Computed values

Formula; Space group; System; Method; Remark; Enthalpy of formation [eV/atom]; experiment
CeRhCoSnSi; Imm2; -; SevenNet-0 (machine-learned potential); -; -0.71; -
AlVTa2O8; I-4; -; HSE06; doubtful: it includes the strain energy of another functional's geometry; -2.93; -
TiBi2Sb; Cmc21; -; BEEF-vdW; doubtful: it includes the strain energy of another functional's geometry; -0.03; -
Ba2CaTcO6; I4/m; -; r²SCAN; -; -2.71; -
ordered Hg0.75Cd0.25S0.5Se0.5; R-3m; -; PBEsol; -; -0.18; -
Sr8Ir4CoPd3; R3m; -; rVV10; doubtful: it includes the strain energy of another functional's geometry; -0.26; -
Hf5C4O; R-3m; -; optB86b-vdW; doubtful: it includes the strain energy of another functional's geometry; -1.43; -
AgInSnTe4; I-4; -; r²SCAN+rVV10; doubtful: it includes the strain energy of another functional's geometry; -0.27; -
FeSnPb; Ima2; spins ferromagnetic; HSE06; -; 0.15; -
antiperovskite Lu3AlC; Pm-3m; -; PET-MAD-S 1.6 (machine-learned potential); -; -0.59; -
K4RuO4; C2/m; -; MACE-MPA-0 (machine-learned potential); -; -1.35; -
TiWCo2Si4; P2/m; -; PET-OMat-S (machine-learned potential); -; -0.32; -
KMg4Sb3; R-3m; -; r²SCAN; -; -0.59; -
ordered Sn0.5Ge0.5Bi2Te4; C2/m; -; r²SCAN+rVV10; -; -0.23; -
BiSeI; P21/m; -; LDA; doubtful: it includes the strain energy of another functional's geometry; -0.56; BiSeI (Pnma): formation enthalpy = -102.7 kJ/mol (powder, 298 K, EMF of concentration cells)
C5Cl2BrI2N; P21/c; -; rVV10; -; -0.01; -
ZrRuOsAl; F-43m; -; r²SCAN; -; -0.64; -
Ca2Rh3Pt; R-3m; -; MS2; doubtful: it includes the strain energy of another functional's geometry; -0.49; -
HfRuFeGe; F-43m; -; SCAN+rVV10; -; -0.57; -
Ti3Co4; I4/mmm; -; PET-OMat-S (machine-learned potential); -; -0.18; -
Hf2TaVGe2; Immm; -; MACE-MPA-0 (machine-learned potential); -; -0.59; -
BiCsSe2; R-3m; -; r²SCAN; -; -0.90; -
VNbCN; C2/m; -; LDA; doubtful: it includes the strain energy of another functional's geometry; -1.12; -
CoGe4; P3121; -; PBEsol; -; -0.11; -